GeBr2 (germanium(II) bromide) [R-3m] was studied in r2SCAN, where its mean atomic volume equals 30.9 Å^3/atom. In experiments on GeBr2 (P21/c), the volume is 30.49 Å³/atom (diffraction).
Al6TeO12 [P-31c] was studied in HSE06, where its E_f equals -2.66 eV per atom.
Within r2SCAN, Ni3ZnN [P6_3/mmc] is found to have a r2SCAN pairing gap variation over the Fermi surface, with spin-orbit correction if any of 45 %, a r2SCAN London penetration depth λ_L in the clean limit, including any SOC correction of 137 nm, a coherence length ξ of the defect-free superconductor from r2SCAN, with any correction for spin-orbit interaction of 5 nm, a λ⟨ω²⟩ (r2SCAN, with any SOC correction) of 545 meV² and a logarithmic average phonon frequency ω_log in r2SCAN, including any spin-orbit correction of 10.1 meV.
LiZrPtIn [F-43m] (temperature: 300) was studied in Boltzmann equation in r2SCAN, where its average κ_L at 300 K (BTE, r2SCAN) equals 8.74 W m⁻¹ K⁻¹, its lowest directional κ_L at 300 K (r2SCAN, phonon BTE) equals 8.74 W m⁻¹ K⁻¹, its max-to-min anisotropy ratio of the phonon thermal conductivity at 300 K from r²SCAN BTE calculations equals 1.00, its ⟨Γ/ω⟩ (phonon BTE, r2SCAN, 300 K) equals 0.50 % and its relative coherence contribution to the lattice thermal conductivity at 300 K (BTE, r2SCAN) equals 1.63 %.
CdAs2 [P41212] was studied in r2SCAN+rVV10, where its magnetization M equals 0.00 μ_B/atom.
Within r2SCAN, ordered PbZr0.5Ti0.5O3 [I4mm] is found to have a mass per unit volume of 7.94 g/cm^3, an E_hull (compound itself excluded from the hull) of 31 meV atom⁻¹ and an E_coh per atom of 5.92 eV per atom.
the (001) Sr3Ge2P2 surface [P2_1/m] was studied in r2SCAN+rVV10, where its surface energy σ equals 0.67 J m-2.
Within r2SCAN+rVV10, a (210)-oriented surface of InTe (indium(II) telluride) [Fm-3m] is found to have a surface energy σ of 0.45 J m-2.
Tl2GeTe5 [I4/mcm] was studied in r2SCAN+rVV10, where its magnetization M equals 0.00 μ_B/atom.
Within r2SCAN+rVV10, MnPo [F-43m] is found to have a rigidity modulus of 9 GPa and a Young modulus of 26 GPa.
Sc3Zr4Tc16Zn [P3m1] was studied in PBEsol, where its rigidity modulus equals 44 GPa and its Young modulus equals 124 GPa.
Within PBEsol, MgHf2Ir4Cd [I41/amd] is found to have a rigidity modulus of 88 GPa and a Young modulus of 231 GPa.